First-principles data

PdPtZn$_{10}$ in C2/m, no. 12
functional: DFT-PBEsol
volume: 13.7 Å3/atom

BTe in R$\bar{3}$m, no. 166
functional: rVV10
volume: 21.2 Å3/atom

CaCo$_{3}$GeSn in P$\bar{6}$m2, no. 187
functional: DFT-PBEsol
volume: 15.7 Å3/atom

chalcopyrite silver gallium disulfide in I$\bar{4}$2d, no. 122
functional: PET-MAD-S 1.6 (machine-learned potential)
volume: 21.5 Å3/atom
lab value: volume = 21.30 Å³/atom (diffraction)